Simulation summary

Q: What does GFN1-xTB (tight binding) give for Pb4SSe3 [No. 123] (-1.5% uniaxial strain parallel to [001])?
A: The volume is 24.9 Å³/atom.

Task: estimate the GGA-PBE result for Cu5NiSn2 [No. 25] (-1.6% uniaxial strain parallel to [010]).
Answer: volume 14.2 Å³/atom

Q: What does GGA-PBEsol give for FeLa2BiO6 [No. 148] (+1.6% uniaxial strain parallel to [1-100])?
A: The volume is 14.4 Å³/atom.

Task: estimate the GFN1-xTB (tight binding) result for InGa3O6 [Cm] (+2.4% uniaxial strain along [001]).
Answer: volume 12.0 Å³/atom

Experimentally, unstrained Cu (Fm-3m) has a volume of 11.81 Å³/atom (diffraction).
Q: What does MACE-MPA-0 (machine-learned potential) give for hcp copper (+2% uniaxial strain parallel to [11-20])?
A: The volume is 12.1 Å³/atom.

Q: What does MACE-MPA-0 (machine-learned potential) give for LaRh2Ge2 [I4/mmm]?
A: The volume is 19.0 Å³/atom.

Q: What does PBE+U give for CsNiP3O9 [P-6c2]?
A: The volume is 14.7 Å³/atom.

Task: estimate the rev-vdW-DF2 result for MoPt2Se6 [No. 164].
Answer: volume 21.0 Å³/atom

Q: What does PET-MAD-S 1.6 (machine-learned potential) give for Ba2MgCl6 [P-3m1]?
A: The volume is 29.0 Å³/atom.

Q: What does MACE-MPA-0 (machine-learned potential) give for BaAl2TiO6 [No. 155]?
A: The volume is 11.2 Å³/atom.

Q: What does WC give for HfTi2SnO8 [No. 44]?
A: The volume is 11.4 Å³/atom.

Experimentally, unstrained InSb (F-43m) has a volume of 34.12 Å³/atom (diffraction).
Task: estimate the GGA-PBE result for InSb (indium antimonide) [No. 59] (under biaxial strain of +0.5% in the (100) plane).
Answer: volume 29.1 Å³/atom

Task: estimate the r2SCAN+rVV10 result for GeBiGa3Te7 [P3m1].
Answer: volume 28.7 Å³/atom

Q: What does PBE+D3(BJ) give for SbNbTe4 [No. 187]?
A: The volume is 27.6 Å³/atom.

Task: estimate the GGA-PBEsol result for TaWRu3Co3 [No. 99] (under biaxial strain of +1.5% in the (001) plane).
Answer: volume 13.0 Å³/atom

Measurements on unstrained La2S3 (Pnma) find a volume of 25.78 Å³/atom (diffraction).
Q: What does PET-OMat-S (machine-learned potential) give for alpha-lanthanum sesquisulfide (under biaxial strain of +1% in the (001) plane)?
A: The volume is 25.4 Å³/atom.

Q: What does GGA-PBEsol give for Ga2AlNP2 [No. 44]?
A: The volume is 16.6 Å³/atom.

Task: estimate the MACE-MPA-0 (machine-learned potential) result for GaVS4 [No. 65] (under 3 GPa).
Answer: volume 18.0 Å³/atom

Task: estimate the PET-OMat-S (machine-learned potential) result for Ga4SbAs2P [P-42m].
Answer: volume 24.5 Å³/atom

Q: What does PET-OMat-S (machine-learned potential) give for VNbS4 [No. 65] (under 4 GPa)?
A: The volume is 18.5 Å³/atom.

Q: What does GGA-PBE give for GaAlSb2 [No. 115]?
A: The volume is 30.1 Å³/atom.

Task: estimate the GGA-PBE result for PdPt5GeSi5 [Pm].
Answer: volume 15.1 Å³/atom

Task: estimate the SevenNet-l3i5 (machine-learned potential) result for Hf2AlB2 [Cmmm].
Answer: volume 13.3 Å³/atom

Task: estimate the SevenNet-0 (machine-learned potential) result for W2TeMoO12 [No. 47] (under 4.5 GPa).
Answer: volume 13.9 Å³/atom

Task: estimate the GGA-PBE result for Cu2InGaSe4 [No. 82].
Answer: volume 24.1 Å³/atom

As measured, unstrained ZrTiSe4 (P2/m) has a volume of 23.13 Å³/atom (diffraction).
Q: What does DFT-LDA give for ZrTiSe4 [P2/m] (+0.5% biaxial strain in the (100) plane)?
A: The volume is 22.0 Å³/atom.

Q: What does GGA-PBEsol give for Hf3ScTi4Si8 [No. 6] (under biaxial strain of +2.4% in the (001) plane)?
A: The volume is 16.3 Å³/atom.

Q: What does PET-OMat-S (machine-learned potential) give for Ni5AuSn2 [No. 38] (-4.5% uniaxial strain parallel to [010])?
A: The volume is 13.7 Å³/atom.

Task: estimate the MACE-MPA-0 (machine-learned potential) result for Fe3Co2 [No. 69] (under biaxial strain of +2% in the (100) plane).
Answer: volume 11.8 Å³/atom

Q: What does GGA-PBE give for Li4ZrS3O [No. 36]?
A: The volume is 17.7 Å³/atom.

Task: estimate the BLYP result for BaTaO3 [No. 221].
Answer: volume 14.6 Å³/atom

Q: What does GGA-PBE give for Ag2InGaS4 [No. 82] (-2.4% uniaxial strain parallel to [001])?
A: The volume is 23.5 Å³/atom.